Hf1 O8 Zr3 (#25), +1.6% biaxial strain in the (100) plane by DFT (r2SCAN) → lattice constant a 3.550 Å, lattice constant b 7.298 Å, lattice constant c 5.295 Å, density 7.022 g/cm³, mean distance to the nearest neighbour 2.061 Å, shortest distance from Hf to its first shell of neighbours 2.043 Å
ScMnCo (Imma) by DFT-PBEsol (remark: not the ground state) → lattice constant a 4.552 Å, lattice constant b 4.991 Å, lattice constant c 6.967 Å, density 6.665 g/cm³, mean distance to the nearest neighbour 2.477 Å, shortest distance from Mn to its first shell of neighbours 2.276 Å
TiVSi4 (F222), -1% biaxial strain in the (100) plane by DFT (r2SCAN) → lattice constant a 4.681 Å, lattice constant b 8.010 Å, lattice constant c 8.322 Å, density 4.495 g/cm³, mean distance to the nearest neighbour 2.469 Å, shortest distance from Si to its first shell of neighbours 2.460 Å
Ga (Cmce), +1.2% biaxial strain in the (100) plane by DFT-PBE → lattice constant a 4.565 Å, lattice constant b 7.851 Å, lattice constant c 4.630 Å, density 5.581 g/cm³, mean distance to the nearest neighbour 2.558 Å, shortest distance from Ga to its first shell of neighbours 2.558 Å; vs expt.: Ga (Cmce): a = 4.511, b = 7.645, c = 4.517 Å (diffraction, on the paper's own axes); unstrained Ga (orthorhombic, Cmce): density = 5.907 g/cm³ (293 K)
rocksalt SrS (#225) by DFT-PBE → lattice constant a 6.062 Å, density 3.569 g/cm³, mean distance to the nearest neighbour 3.031 Å, shortest distance from S to its first shell of neighbours 3.031 Å, longest distance from S to its first shell of neighbours 3.031 Å; vs expt.: a = 6.02 Å (diffraction), density = 3.7 g/cm³ (NaCl type)
TiSi5N8 (I-4), at 3 GPa by DFT (LDA) → lattice constant a 6.499 Å, lattice constant c 6.465 Å, density 3.653 g/cm³, mean distance to the nearest neighbour 1.735 Å, shortest distance from Si to its first shell of neighbours 1.710 Å, longest distance from Si to its first shell of neighbours 1.758 Å
ScInAlN3 (P3m1), -1% biaxial strain in the (0001) plane by DFT-PBEsol → lattice constant a 3.091 Å, lattice constant c 7.646 Å, density 6.006 g/cm³, mean distance to the nearest neighbour 2.159 Å, shortest distance from N to its first shell of neighbours 2.094 Å, longest distance from N to its first shell of neighbours 2.298 Å
B1 Ga1 In1 N3 (#8) by DFT-PBEsol → lattice constant a 10.21 Å, lattice constant b 3.034 Å, lattice constant c 4.460 Å, density 6.338 g/cm³, mean distance to the nearest neighbour 1.741 Å, β of the conventional cell 115.8 °
Cu1 F5 Rb1 V1 (#74) by PBE+U → lattice constant a 6.178 Å, lattice constant b 7.671 Å, lattice constant c 10.98 Å
Br1 I1 Sr1 (#129), at 1 GPa by DFT-PBE → lattice constant a 5.438 Å, lattice constant c 7.649 Å, density 4.323 g/cm³, mean distance to the nearest neighbour 3.298 Å, shortest distance from I to its first shell of neighbours 3.409 Å, longest distance from I to its first shell of neighbours 3.845 Å
stephanite (Ag5SbS4), -2% biaxial strain in the (010) plane by DFT-PBEsol → lattice constant a 7.535 Å, lattice constant b 12.44 Å, lattice constant c 8.389 Å, density 6.668 g/cm³, mean distance to the nearest neighbour 2.481 Å, shortest distance from S to its first shell of neighbours 2.467 Å; vs expt.: Ag5SbS4 (Cmc21): a = 7.833, b = 12.458, c = 8.527 Å (single crystal, 293 K, single-crystal X-ray diffraction, on the paper's own axes); unstrained Ag5SbS4 (stephanite, Cmc21): density = 6.3 g/cm³ (single crystal, X-ray density, X-ray diffraction)
Ge1 N4 O1 Se1 Si3 (#1), -1.5% biaxial strain in the (100) plane by DFT (r2SCAN) → lattice constant a 4.914 Å, lattice constant b 5.447 Å, lattice constant c 5.470 Å, density 4.023 g/cm³, mean distance to the nearest neighbour 1.756 Å, shortest distance from Se to its first shell of neighbours 2.222 Å